First-principles data

According to WC, monoclinic NbTaLiKO6 (#5) has a computed minimum direct band gap of 3.772 eV. According to PBE+D3(BJ), InB5N6 (P-62m) has a computed minimum direct band gap of 3.223 eV. According to r²SCAN, monoclinic Th2N2BrCl (#11) has a computed minimum direct band gap of 3.150 eV. According to r²SCAN, C-type Y2O3 has a computed minimum direct band gap of 4.697 eV. Experimentally, Y2O3 (Ia-3) has a band gap of 5.6 eV (cubic). According to PBE+D3(BJ), orthorhombic Al2MgO4 (#74) has a computed minimum direct band gap of 4.786 eV. According to r²SCAN, HfZrGe2O8 (Pmmm) (on the lattice of HfZrTi2O8) has a computed minimum direct band gap of 1.456 eV. According to HSE06, orthorhombic ZrAlYO5 (#38) (at 6 gigapascals) has a computed minimum direct band gap of 5.255 eV. At the LDA level, InGaS2 (P-3m1) (+1.5% biaxial strain in the (0001) plane) shows a computed minimum direct band gap of 0.486 eV. According to GW (G₀W₀@PBE), tetragonal AgNaCl2 (#123) (+1.6% (110) biaxial strain) has a computed minimum direct band gap of 5.273 eV. At the PBEsol0 level, monoclinic Ga7N2P3As2 (#8) shows a computed minimum direct band gap of 1.930 eV. According to revPBE, trigonal TiO2 (#154) has a computed minimum direct band gap of 3.416 eV. In experiments on TiO2 (anatase, I41/amd), the smallest direct gap is 3.5 eV. According to GGA-PBE, a sheet of Ge4SSeTe2 (+1% biaxial strain in its plane) has a computed minimum direct band gap of 0.698 eV. According to PBE0, monoclinic AlGaSc2O6 (#8) (at 7.5 gigapascals) has a computed minimum direct band gap of 6.534 eV. At the WC level, cubic AlIn3P4 (#215) ((001)-plane biaxial strain: +2.4%, cell clamped out of plane) shows a computed minimum direct band gap of 0.827 eV. Experimentally, AlIn3P4 (alloy, P63mc) has a band gap of 2.05 eV (nanostructure, 300 K, cathodoluminescence). According to HSE06, fluorite-type BaF2 has a computed minimum direct band gap of 8.629 eV. Experimentally, it has a smallest direct gap of 11.0 eV (far-UV reflectance). According to PBE0, cubic InI (#216) has a computed minimum direct band gap of 3.526 eV. At the HSE06@PBE level, trigonal Sn2SSe3 (#164) ([1-100] axis strained by +2%, remaining dimensions unchanged) shows a computed minimum direct band gap of 1.490 eV. At the HSE06+D3(BJ) level, InGa3Te2Se2 (P3m1) (-4.5% biaxial strain in the (0001) plane) (remark: doubtful: the step to a band edge, which was taken from another method's bands, may not hold here) shows a computed minimum direct band gap of 0.715 eV. According to LDA, calcite-type ScBO3 (#167) (at 6 gigapascals) has a computed minimum direct band gap of 4.057 eV. According to HSE06@PBE, SnSi3 (R3m) (remark: doubtful: the step to a band edge, which was taken from another method's bands, may not hold here) has a computed minimum direct band gap of 0.913 eV. At the GGA-PBE level, cubic AgRb2SbCl6 (#225) (lattice fixed to that of Cs2AgSbCl6) shows a computed minimum direct band gap of 2.346 eV. According to TPSS, Mg2HfTiO6 (Fm-3m) has a computed minimum direct band gap of 1.231 eV. According to HSE06@PBE, Sn3GeSi2N8 (Pm) (+1% uniaxial strain along [001]) has a computed minimum direct band gap of 2.242 eV. According to HSEsol, a sheet of Sb2Te2S has a computed minimum direct band gap of 1.298 eV.